Calculated properties

Q: What does CHGNet 0.3.0 (machine-learned potential) give for ZnTiO3 (zinc metatitanate) in Pm-3m, #221 (at p = 8 GPa)?
A: The volume per atom is 11.0 Å3/atom.

Q: What does MACE-MPA-0+D3(BJ) (machine-learned potential) give for Cd1 O4 Sn1 Zn1 in Pmc21, #26 (remark: doubtful: it relaxed to a cell whose proportions differ from the given one's by over 8%)?
A: The volume per atom is 12.1 Å3/atom.

Q: What does PBE give for Pb2ScTaS6 in Pmma?
A: The volume per atom is 23.1 Å3/atom.

In experiments on CsSnI3 (Pnma), the volume is 43.59 Å³/atom (300 K, diffraction).
Task: estimate the PBEsol result for cubic cesium tin triiodide in Pm-3m, #221.
Answer: volume per atom 46.7 Å3/atom

Task: estimate the PBEsol result for Pb1 Se2 Sn1 in P4/nmm, #129.
Answer: volume per atom 27.3 Å3/atom

In the lab, BaFCl (P4/nmm) shows a volume of 23.56 Å³/atom (diffraction).
Q: What does PET-OMAD-S+D3(BJ) (machine-learned potential) give for matlockite-type BaFCl in P4/nmm, #129?
A: The volume per atom is 21.9 Å3/atom.

Task: estimate the SCAN result for CaCdAsCl in P-6m2.
Answer: volume per atom 28.3 Å3/atom

In the lab, Ni3P2O8 (P21/c) shows a volume of 10.65 Å³/atom (diffraction).
Q: What does PBE+U give for sarcopside-type Ni3P2O8 in P21/c, #14?
A: The volume per atom is 11.0 Å3/atom.

Task: estimate the PBE+D3(BJ) result for As2 Br2 Pt1 Ta1 in Pm, #6.
Answer: volume per atom 22.3 Å3/atom

Task: estimate the LDA result for Mg3Cu2O4Cl2 in I4/mmm (at 3 GPa).
Answer: volume per atom 11.6 Å3/atom

Q: What does PBE give for Co1 Ti1 in Pm-3m, #221?
A: The volume per atom is 13.3 Å3/atom.

Q: What does r2SCAN give for C3 V4 Zr1 in P63/mmc, #194 (at p = 5 GPa)?
A: The volume per atom is 11.0 Å3/atom.

Task: estimate the PET-OMat-S (machine-learned potential) result for Mg2 S1 Se1 in P-4m2, #115.
Answer: volume per atom 25.0 Å3/atom

In the lab, unstrained Bi2Al4O9 (Pbam) shows a volume of 11.87 Å³/atom (diffraction).
Task: estimate the PBEsol result for mullite-type Bi2Al4O9 (under biaxial strain of -1% in the (001) plane).
Answer: volume per atom 11.8 Å3/atom

Q: What does PET-OMat-S (machine-learned potential) give for Ag2 Co1 Cu1 in P-6m2, #187?
A: The volume per atom is 14.7 Å3/atom.

Experimentally, unstrained Ta2C (P-3m1) has a volume of 13.77 Å³/atom (293 K, diffraction).
Task: estimate the PBE result for alpha-tantalum hemicarbide in P-3m1, #164 (under biaxial strain of +1% in the (0001) plane).
Answer: volume per atom 14.1 Å3/atom

As measured, CuBr (P63mc) has a volume of 23.77 Å³/atom (diffraction).
Task: estimate the AM05 result for β-cuprous bromide in P63mc, #186.
Answer: volume per atom 22.6 Å3/atom

Q: What does MACE-MPA-0 (machine-learned potential) give for Ge1 Pd6 Si2 in P-6, #174 (under biaxial strain of -1.5% in the (0001) plane)?
A: The volume per atom is 14.7 Å3/atom.

As measured, unstrained SiC (R3m) has a volume of 10.33 Å³/atom (diffraction).
Q: What does PBEsol give for SiC in Pmm2 (+4.5% biaxial strain in the (100) plane)?
A: The volume per atom is 11.2 Å3/atom.

In experiments on BaTiO3 (R3m), the volume is 12.84 Å³/atom (diffraction).
Task: estimate the PBEsol result for BaTiO3 (BTO) in P63/mmc, #194.
Answer: volume per atom 13.4 Å3/atom

In experiments on Ag1 Rb2 S4 Ta1 (Fddd), the volume is 29.64 Å³/atom (diffraction).
Task: estimate the r2SCAN result for Ag1 Rb2 S4 Ta1 in Fddd, #70.
Answer: volume per atom 30.2 Å3/atom

Q: What does PBEsol+D3 give for In2BP2As in Imm2?
A: The volume per atom is 20.3 Å3/atom.

Q: What does PBEsol give for Si6C5 in C2/m?
A: The volume per atom is 9.4 Å3/atom.

Task: estimate the PBEsol result for Ag1 O2 Sc1 in P63/mmc, #194.
Answer: volume per atom 13.6 Å3/atom